Calculated properties

Crystal & Space group & System & Theory & Remark & Result & observed \\
\hline
WVO4 & Cmmm & - & SevenNet-0 (machine-learned potential) & doubtful: it relaxed to a cell whose proportions differ from the given one's by over 8%; without LO-TO splitting & top zone-centre optical mode 792 1/cm & - \\
LiZnGa2 & P2/m & - & MACE-MPA-0 (machine-learned potential) & - & lowest zone-center optical phonon frequency (negative if imaginary) 58.47 1/cm & - \\
GaNbSe2Te2 & P-6m2 & - & LDA & - & N(E) within ~0.2 eV of EF 1.137 states/eV per atom & - \\
In3Al3P3Sb2As & P1 & - & PET-MAD-S 1.6 (machine-learned potential) & - & VRH shear modulus G 31.59 GPa; isotropic Young's modulus in the Voigt–Reuss–Hill (VRH) scheme 80.50 GPa; largest normal-mode wavenumber at the simulation cell's Brillouin-zone center 410.6 1/cm; energy relative to the Pmm2 ordering -5.429 meV per atom; Poisson's ratio (Voigt–Reuss–Hill average) 0.274; Vickers hardness (empirical model) 4.770 GPa & - \\
LaGeSn & I-4m2 & - & LDA & - & N(E) within ~0.2 eV of EF 0.405 states/eV per atom & - \\
Cs2NaAlCl6 & Fm-3m & - & PBEsol & - & cell volume per atom 26.5 Å3/atom & - \\
1T-SnSSe & - & +2.4% axial strain in the [11-20] direction & HSE06 & - & calculated band gap 1.25 eV & SnSSe (alloy, P-3m1): band gap = 1.59 eV (nanostructure, diffuse reflectance) \\
zinc-blende InSb & F-43m & +2% uniaxial strain along [001] & revTPSS & - & cell volume per atom 35.3 Å3/atom & unstrained InSb (F-43m): volume = 33.98 Å³/atom (diffraction) \\
ordered Hg0.5Cd0.5Te & R3m & - & PET-OMat-S+D3(BJ) (machine-learned potential) & - & single-crystal elastic constant C44 10.17 GPa; Poisson's ratio (Voigt–Reuss–Hill average) 0.364; vL (polycrystal) 2.859 km s⁻¹; S-wave velocity of the polycrystalline material 1.323 km s⁻¹; Debye temperature derived from elastic moduli 135.7 K & - \\
Ti2CdPb & Pmmm & -0.75% isotropic strain within the (001) plane & WC & without LO-TO splitting & top zone-centre optical mode 235 1/cm & - \\
ZnIn2S4 & I-4 & - & PBEsol & - & CBM effective mass 0.18 m₀ & - \\
SrGaGeH & P3m1 & ε_biax = +2% in the (10-10) plane, all other strains zero & r2SCAN & - & E_strain 5.096 meV per atom; mean biaxial stress (tension positive) 2.345 GPa & - \\
Zr4TiN5 & R-3m & - & PET-OMat-S (machine-learned potential) & - & single-crystal elastic constant C44 160.2 GPa & - \\
KLaRu2Se6 & P4/mmm & - & MACE-MPA-0 (machine-learned potential) & without LO-TO splitting & top zone-centre optical mode 301 1/cm & - \\
InB3N3Sb & Pmm2 & at 8 GPa & r²SCAN+rVV10 & doubtful & N(E) within ~0.2 eV of EF 0.227 states/eV per atom & - \\
LuIn3 & Pm-3m & -2.4% isotropic strain within the (001) plane & PBE+D3 & - & N(E) within ~0.2 eV of EF 0.417 states/eV per atom; E_strain 8.814 meV per atom; mean biaxial stress (tension positive) -2.865 GPa & - \\